{"formula": "MoSTe", "case": "ultrathin sheet", "xc": "PBE", "remark": "doubtful", "electron affinity [eV]": 3.39}
{"formula": "ordered Cd0.5Hg0.5S0.5Se0.5", "sg": "R3m, rhombohedral", "case": "(11-20)-oriented surface, t_film = 6.3 Å", "xc": "PBE", "electron affinity [eV]": 4.05}
{"formula": "cubic HgTe", "sg": "F-43m, cubic", "case": "(110)-oriented surface, t_film = 11.5 Å", "xc": "PBE", "electron affinity [eV]": 4.34, "expt.": "HgTe (F-43m): electron affinity = 5.5 eV"}
{"formula": "ordered Sb2Te2.5Se0.5", "case": "ultrathin sheet", "xc": "PBE+D3", "remark": "doubtful", "electron affinity [eV]": 4.17}
{"formula": "In2CS", "sg": "R3m, rhombohedral", "case": "(11-20)-oriented surface, t_film = 3.8 Å", "xc": "PBE", "electron affinity [eV]": 4.17}
{"formula": "ordered Mg0.5Zn0.5O", "sg": "P3m1, trigonal", "case": "(11-20)-oriented surface, t_film = 8.2 Å", "xc": "WC", "electron affinity [eV]": 3.38}
{"formula": "indium antimonide InSb", "case": "(110)-oriented slab, roughly 14 Å in thickness, outermost Sb sites occupied by As", "xc": "HSE06", "electron affinity [eV]": 3.86}
{"formula": "ordered AlP0.5As0.5", "sg": "R3m, rhombohedral", "case": "(11-20)-oriented surface, t_film = 5.9 Å", "xc": "PBE+D3(BJ)", "electron affinity [eV]": 4.90}
{"formula": "indium phosphide InP", "case": "(110)-oriented surface, t_film = 16.6 Å", "xc": "vdW-DF2", "electron affinity [eV]": 4.32, "expt.": "electron affinity = 4.4 eV ((110) face, derived from the photoelectric threshold)"}
{"formula": "α-GeSe", "case": "ultrathin sheet, 2-layer", "xc": "HSE06@PBE", "electron affinity [eV]": 3.31, "expt.": "GeSe (Pnma): electron affinity = 4.27 eV (ionisation energy less the band gap)"}
{"formula": "zirconium tin selenide ZrSn2Se6", "case": "ultrathin sheet", "xc": "rSCAN", "electron affinity [eV]": 5.68}
{"formula": "tetragonal SnO", "case": "ultrathin sheet, 2-layer", "xc": "LDA", "electron affinity [eV]": 3.95, "expt.": "SnO (P4/nmm): electron affinity = 3.8 eV (printed film about 4 nm thick, UPS)"}
{"formula": "gallium antimonide GaSb", "case": "(110)-oriented surface, t_film = 13.0 Å", "xc": "PBEsol", "electron affinity [eV]": 4.10, "expt.": "electron affinity = 4.06 eV (single crystal, (110) face, photoelectric threshold minus gap)"}
{"formula": "BP", "case": "(110)-oriented slab, roughly 11 Å in thickness, outermost P sites occupied by N", "xc": "PBE", "electron affinity [eV]": 4.60}
{"formula": "ordered InSe0.5S0.5", "sg": "R3m, rhombohedral", "case": "ultrathin sheet, 1-layer-thick film", "xc": "rev-vdW-DF2", "remark": "doubtful", "electron affinity [eV]": 4.80}
{"formula": "ordered Mo0.5W0.5S2", "sg": "C2/m, monoclinic", "case": "ultrathin sheet, 3-layer", "xc": "r²SCAN", "electron affinity [eV]": 4.28}
{"formula": "rutile TiO2", "case": "(100)-oriented surface, t_film = 11.5 Å", "xc": "PBE", "electron affinity [eV]": 5.59, "expt.": "TiO2 (rutile, P42/mnm): electron affinity = 4 eV (single crystal, derived from Au barrier height, assuming effective mass 9 m0, Au Schottky barrier)"}
{"formula": "zinc blende BN", "case": "(110)-oriented surface, t_film = 12.8 Å", "xc": "HSE06@PBE", "electron affinity [eV]": 3.60, "expt.": "BN (cubic, F-43m): electron affinity = -0.3 eV"}
{"formula": "ScAlN2", "sg": "P3m1", "case": "(11-20) surface, 6.7 Å film", "xc": "LDA", "electron affinity [eV]": 2.39}
{"formula": "SnGeSi", "sg": "Cm, monoclinic", "case": "(010)-oriented surface, hydrogen-terminated film, 4.2 Å thick", "xc": "HSE06", "electron affinity [eV]": 2.87}
{"formula": "SnSiO4", "sg": "P21", "case": "(100) surface, 13.9 Å film", "xc": "PBE", "electron affinity [eV]": 5.59}
{"formula": "3R-WS2", "sg": "R3m, rhombohedral", "case": "ultrathin sheet, 1-layer-thick film", "xc": "rev-vdW-DF2", "electron affinity [eV]": 3.99}
{"formula": "cadmium mercury zinc selenide CdHgZnSe3", "sg": "P3m1, trigonal", "case": "(11-20)-oriented surface, t_film = 10.5 Å", "xc": "PBEsol", "electron affinity [eV]": 4.58}
{"formula": "rhodium tantalum oxide RhTaO4", "sg": "I41md, tetragonal", "case": "(110)-oriented surface, t_film = 9.5 Å", "xc": "HSE06@PBE", "electron affinity [eV]": 5.34}